Computed values

We ran DFT-HSE06 on ZrOTe (R-3m) and found that its calculated smallest valence-to-conduction band separation at the same k-point is 0.84 eV.

When GdCd4In (F-43m, cubic) is calculated with DFT-r2SCAN, the magnetic moment per atom is 0.00 μB per atom.

When SrAlGe (P63/mmc) is calculated with DFT-r2SCAN, the D_calc is 4.06 g/cc, the decomposition energy ΔEd (compound minus competing phases) is 15 meV atom⁻¹, the E_coh is 3.63 eV atom⁻¹ and the electronic DOS g(EF) is 0.38 per eV per atom.

We ran DFT-r2SCAN on KYbMn2O6 (Cmmm, orthorhombic) and found that its cell volume per atom is 10.4 Å^3/atom.

When LiCuHgBr4 (I-4, tetragonal) is calculated with DFT-r2SCAN, the cell volume per atom is 28.6 Å^3/atom.

When La2Fe8Ni9 (R-3m, rhombohedral) is calculated with DFT-r2SCAN, the D_calc is 7.99 g/cc, the E_coh is 4.64 eV atom⁻¹ and the electronic DOS g(EF) is 0.629 per eV per atom.

We ran DFT-PBEsol on KLi4Br5 (P21, monoclinic) (compare: mixture) and found that its Eg (PBEsol) is 4.56 eV.

When La2Pt4Bi (P4/mmm, tetragonal) is calculated with DFT-PBE, the magnetic moment per atom is 0.00 μB per atom.

When PdBe3B (P213) is calculated with DFT-r2SCAN, the calculated band gap Eg is 0.00 eV.

Experiment gives RbTaO3 (C2/m) a volume of 16.53 Å³/atom (diffraction). When monoclinic rubidium tantalate is calculated with DFT-r2SCAN, the cell volume per atom is 16.7 Å^3/atom.

We ran DFT-r2SCAN on RbNaTiO3 (Cmcm, orthorhombic) and found that its D_calc is 3.80 g/cc, its decomposition energy ΔEd (compound minus competing phases) is -29 meV atom⁻¹ and its E_coh is 5.17 eV atom⁻¹.

When TlThF5 (P21/m, monoclinic) is calculated with DFT-r2SCAN, the cell volume per atom is 16.1 Å^3/atom.